{"formula": "Ta4Co25", "sg": "I-43m", "xc": "DFT-r2SCAN", "largest local moment [Bohr magnetons]": 1.82, "Js [T]": 1.38, "magnitude of the spin polarization at the Fermi level [%]": 36, "energy of the lowest non-ferromagnetic order relative to the ferromagnetic state [meV per magnetic atom]": 18}
{"formula": "LiPt2Ag2", "sg": "R-3m", "xc": "rev-vdW-DF2", "volume per atom [Å3/atom]": 15.4}
{"formula": "MgTe", "sg": "R-3m", "xc": "r2SCAN+rVV10", "volume per atom [Å3/atom]": 26.0, "experiment": "MgTe (P63mc): volume = 33.00 Å³/atom (diffraction)"}
{"formula": "MoTe₂", "sg": "P6₃/mmc, No. 194", "xc": "HSE06+D3", "magnetic moment per atom [Bohr magnetons per atom]": 0.00}